Simulation summary

In experiments on Ga2PAs (alloy, F-43m), the band gap is 2.0 eV (300 K). At the DFT-HSE06 level, Ga2PAs (space group No. 156) shows a calculated band gap of 1.50 eV.
At the DFT-r2SCAN level, WNbCSi (space group R3m) shows a formation energy of -0.14 eV per atom.
According to WC, WTi2VO8 (space group Cmm2) has a net magnetic moment of 0.21 μB per atom.
At the DFT-PBE level, La3Ni3Bi4 (space group No. 220) shows a largest spin moment on one atom of 0.000 μB.
Measurements on RhTe2 (phase not stated) find a band gap of 0 eV (a metal, no gap). According to DFT-r2SCAN, RhTe2 (space group No. 58) has a calculated band gap of 0.00 eV.
At the MS2 level, Cd4SSe3 (space group No. 156) (remark: doubtful: it includes the strain energy of another functional's geometry) shows a formation energy of -0.59 eV per atom.
According to DFT (LDA), ZnSnO3 (space group No. 161) ((0001) plane strained biaxially by +2%) has a mean electron effective mass of 0.15 electron masses.
At the SCAN level, a 2D slab of In2Te3 (+1% in-plane biaxial strain) shows a density of states within about 0.2 eV of the Fermi level of 0.328 states/eV per atom.
At the DFT-PBEsol level, ZrGe4SiN8 (space group R3m) shows a hole mass (harmonic mean over directions) of 0.785 m_e, a shear modulus (Hill average) of 113.3 GPa, a Young's modulus (Hill average) of 291.7 GPa, an elastic constant C11 of 410.9 GPa and an elastic constant C12 of 153.7 GPa.
According to DFT-PBEsol, GeS (space group No. 160) (under biaxial strain of -4.5% in the (0001) plane, other dimensions fixed) (remark: doubtful) has a shortest distance from S to its first shell of neighbours of 2.538 Å and a longest distance from S to its first shell of neighbours of 2.660 Å.
According to WC, Cu3Co3Ni4 (space group No. 99) has a density of states within about 0.2 eV of the Fermi level of 1.000 states/eV per atom, a spin polarisation near the Fermi level of -54.93 % and a largest spin moment on one atom of 1.731 μB.
According to HSE06@PBE, a 2D slab of In6TeS2Se3 (remark: doubtful) has an ionization potential of 6.33 eV.
At the DFT-r2SCAN level, WRe3S4Te4 (space group No. 160) shows a formation energy of -0.48 eV per atom.
When unstrained LiF (Fm-3m) is measured, the band gap is 13.6 eV (direct, at zone centre). At the PBE0@PBE level, wurtzite LiF (space group P63mc) (+2% biaxial strain in the (11-20) plane, other dimensions held) shows a calculated band gap of 10.45 eV.
At the PBE+U level, AgMnCu2F7 (space group No. 12) shows a largest spin moment on one atom of 4.430 μB.
At the DFT (LDA) level, a sheet of CdI2 (+1% biaxial strain in its plane) shows an electron affinity of 4.04 eV.
According to DFT-PBE, a 2D slab of AlN (ε = +1.6% along the shortest lattice translation, zero transverse strain) has an ionization potential of 5.31 eV.
At the PET-OMat-S+D3(BJ) (machine-learned potential) level, In2YAlN4 (space group P1) shows a shear modulus (Hill average) of 51.03 GPa, a Young's modulus (Hill average) of 136.0 GPa, a highest zone-centre vibration of the computed cell of 657.0 cm⁻¹, an energy relative to the I-4 order of -4.734 meV/atom, a Poisson's ratio (Hill average) of 0.332 and a longitudinal speed of sound in a polycrystal of 5.992 km/s.
At the PET-OMat-S+D3(BJ) (machine-learned potential) level, YCuSe2 (space group No. 14) shows a formation energy of -1.25 eV per atom.
According to MACE-MPA-0 (machine-learned potential), GaSc2N3 (space group No. 164) has a volume of 10.9 Å³ per atom.
At the DFT-r2SCAN level, Ti2CuAl3 (space group Cm) shows a lattice constant a of 9.040 Å, a lattice constant b of 3.826 Å, a lattice constant c of 5.597 Å, a density of 4.405 g/cm³, a mean distance to the nearest neighbour of 2.683 Å and a β of the conventional cell of 110.7 °.
At the DFT-PBE level, Au2In3Sb (space group No. 160) (under biaxial strain of +2% in the (0001) plane, other dimensions fixed) shows a density of states within about 0.2 eV of the Fermi level of 0.383 states/eV per atom and a mean in-plane stress, positive in tension of 2.308 GPa.
According to PBE0, Ga5P2As2Sb (space group No. 119) has a calculated band gap of 2.00 eV.
At the PBE+U level, Li2NiVF7 (space group Imma) shows a formation energy of -2.91 eV per atom.
According to DFT-PBE, VTaC2 (space group R-3m) (+2.25% uniaxial strain along [0001], other dimensions held) has a density of states within about 0.2 eV of the Fermi level of 0.426 states/eV per atom, a mean Fermi velocity of 4.707 10⁵ m/s, an energy relative to the unstrained cell of 8.641 meV/atom and a uniaxial stress, positive in tension of 12.00 GPa.
At the PET-OMat-S (machine-learned potential) level, BaSrTi2O6 (space group No. 225) (uniaxial [001] strain of +0.8%) shows a volume of 12.8 Å³ per atom.
According to DFT-PBE, spinel MgGa2O4 ((001) plane strained biaxially by +2%) has a mean electron effective mass of 0.28 electron masses.
According to BLYP, Hf4Zr3Mn (space group Pmm2) (+2.25% shear strain between [001] and [010]) has a net magnetic moment of 0.42 μB per atom.
Measurements on Al2O3 (C2/m) find a volume of 9.37 Å³/atom (diffraction). According to DFT (LDA), θ-Al2O3 has a volume of 9.3 Å³ per atom.
At the PET-OMat-S (machine-learned potential) level, MgHgSe2 (space group R3m) (+1% biaxial strain in the (10-10) plane) shows a volume of 29.1 Å³ per atom.
According to GLLB-SC, Hf3TiO8 (space group No. 115) (pressurized to 8 GPa) has a calculated band gap of 4.28 eV.
At the DFT-HSE06 level, YLuSi2O7 (space group No. 5) shows a calculated smallest direct gap of 6.608 eV.